According to GGA-PBE, ordered Ge0.5Si2.5N4 in Pm, No. 6 (+1.5% [010] uniaxial strain) has a mean atomic volume of 11 Å^3/atom.

According to r²SCAN, Ca2ZnO2Cl2 in I4/mmm, No. 139 has a mean atomic volume of 16 Å^3/atom.

At the PET-OMat-S (machine-learned potential) level, IrMoO5 in Amm2, No. 38 (remark: without LO-TO splitting) shows a highest phonon wavenumber at q = 0 (without LO–TO splitting) of 830 cm-1.

According to GGA-PBE, Lu2Ni3Si5 in Ibam (+2% uniaxial strain along [010]) has a lattice parameter a of 9.483 Å, a lattice constant b of 11.17 Å, a lattice constant c of 5.586 Å, a density ρ of 7.481 g/cc, a ⟨dNN⟩ of 2.392 Å and a shortest Si–neighbor distance in the first coordination shell of 2.238 Å. In the lab, Lu2Ni3Si5 (Ibam) shows a = 9.604, b = 11.014, c = 5.512 Å (powder, X-ray diffraction, on the paper's own axes).

At the GGA-PBEsol level, Ca2Si2Se3Te3 in Cm, No. 8 shows an E_f of -0.6 eV/atom.

According to PET-OMAD-S+D3(BJ) (machine-learned potential), ordered Sc0.6In0.4N in R-3m, No. 166 (+1% [0001] uniaxial strain) has a mean atomic volume of 11 Å^3/atom.

At the MACE-MPA-0 (machine-learned potential) level, zinc-blende cadmium monosulfide (remark: doubtful: it includes the strain energy of another functional's geometry) shows an E_f of -0.6 eV/atom. In the lab, CdS (F-43m) shows a formation enthalpy of -148 kJ/mol, or -0.765 eV per atom (give or take 0.022, at 298 K, by oxide melt solution calorimetry).

According to r²SCAN, ordered SnS0.25Se1.75 in C2, No. 5 (in the Ge4SSe7 lattice) has an electron effective mass m* of 0.21 mₑ.

According to GW (G₀W₀@PBE), Sn2Ge2SeTe3 in Pm, No. 6 has a computed E_gap of 0.5 eV.

At the GLLB-SC level, HgZnS2 in P3m1 (+1.6% biaxial strain in the (0001) plane, other dimensions held) shows a computed smallest direct gap of 1.081 eV.

At the PET-OMat-S (machine-learned potential) level, TbNiSb in F-43m shows a mean atomic volume of 22 Å^3/atom. When it is measured, the volume is 21.11 Å³/atom (diffraction).

At the LDA level, Cu2PbO2 in C2/c, No. 15 (ε_biax = -2.25% in the (010) plane, all other strains zero) shows a computed E_gap of 0.3 eV. Measurements on unstrained Cu2PbO2 (C2/c) find a band gap of 1.7 eV (powder, optical measurement).

At the GGA-PBEsol level, Cu4Mn4PAs3 in Amm2 (remark: not the ground state) shows an E_f of -0.1 eV/atom.

At the PBE+D3 level, GaAlNSb in R3m, No. 160 shows a mean atomic volume of 19 Å^3/atom.

According to WC, gallium mononitride (GaN) (+1% isotropic strain within the (0001) plane) has a computed E_gap of 1.8 eV. Measurements on unstrained GaN (hexagonal, P63mc) find a band gap of 3.4 eV.

According to PBE+D3, Ga2NP in P3m1, No. 156 (+1% isotropic strain within the (0001) plane) has an electronic DOS in a window of about ±0.2 eV centered on the Fermi energy of 0.082 states/eV per atom.

At the LDA level, CoNiSi4 in R-3m, No. 166 (+3% [0001] uniaxial strain) shows an electronic DOS in a window of about ±0.2 eV centered on the Fermi energy of 0.208 states/eV per atom.

According to GGA-PBEsol, ordered Ga0.2Al0.8Sb in Imm2, No. 44 (-2.25% isotropic strain within the (010) plane) has a first-shell Al bond distance (max.) of 2.659 Å and a (010) out-of-plane strain of 1.599 %.

At the MACE-MPA-0+D3(BJ) (machine-learned potential) level, Sn2GeSiO8 in C2, No. 5 shows a lowest q = 0 optical phonon frequency ν_opt (minus sign if imaginary) of 66.89 cm-1.

At the GGA-PBE level, Mg3CdZn4Se8 in Pm, No. 6 shows a mean atomic volume of 26 Å^3/atom.

At the revPBE level, ScNbO2 in R-3m, No. 166 shows a computed E_gap of 0.0 eV.

According to GGA-PBEsol, YSc2N3 in Immm, No. 71 (remark: without LO-TO splitting) has a highest phonon wavenumber at q = 0 (without LO–TO splitting) of 549 cm-1.

At the HSE level, BiVSe4 in P-6m2, No. 187 shows a largest on-site spin moment of 1.350 Bohr magnetons.

At the r²SCAN level, Sc3TiO6 in P-62m (on the lattice of Y3TiO6) shows a computed E_gap of 0.0 eV.